Calculated properties

Task: estimate the DFT-HSE06 result for a neutral Ba vacancy (site 2 of 2) in Ba3Hf2ZrO9 (space group P-3m1) (45-atom cell).
Answer: theoretical widest gap near the Fermi level 4.817 eV, theoretical gap between filled and empty levels 0.000 eV, net spin moment of the cell 1.999 μB and largest spin moment on one atom 0.112 μB

Q: What does DFT-HSE06 give for the point defect Gd_Ba in scheelite-type WBaO4 (space group I4_1/a) (12.5% Gd doping) (remark: doubtful: the cells may differ in a second way, such as a distortion that only some of them made, so their differences needn't come from the stated change)?
A: The theoretical widest gap near the Fermi level is 5.218 eV and the theoretical gap between filled and empty levels is 0.000 eV.

Q: What does DFT-HSE06 give for LaCu2InO4 (space group P-3m1)?
A: The theoretical widest gap near the Fermi level is 1.609 eV and the theoretical gap between filled and empty levels is 1.609 eV.

Task: estimate the rev-vdW-DF2 result for RuMg2H4 (space group Cmcm).
Answer: theoretical widest gap near the Fermi level 0.877 eV and theoretical gap between filled and empty levels 0.877 eV

Q: What does DFT-HSE06 give for a neutral As interstitial in Ag3AsO4 (space group P-1) (32-atom cell) (remark: doubtful: a missing or small moment may come from starting with too little spin, or none)?
A: The theoretical widest gap near the Fermi level is 0.929 eV and the theoretical gap between filled and empty levels is 0.000 eV.
Experiment gives undoped Ag3AsO4 (P-43n) a band gap of 1.6 eV (powder).

Task: estimate the DFT-HSE06 result for the point defect P_C (site 3 of 8) in Ti3Si5C8 (space group Pm) (on 1 of 16 sublattice sites).
Answer: theoretical widest gap near the Fermi level 0.446 eV, theoretical gap between filled and empty levels 0.380 eV, net spin moment of the cell 1 μB and largest spin moment on one atom 0.270 μB

Task: estimate the DSH result for the neutral point defect S_Te (next to 2 Be) in Hg2Be2STe3 (space group Pmm2) (supercell of 32 atoms).
Answer: theoretical widest gap near the Fermi level 1.060 eV and theoretical gap between filled and empty levels 1.060 eV

Task: estimate the DFT-HSE06 result for the point defect P_Te in HgCdMg2Te4 (space group I-4) (on 1 of 16 sublattice sites).
Answer: theoretical widest gap near the Fermi level 1.901 eV and theoretical gap between filled and empty levels 0.000 eV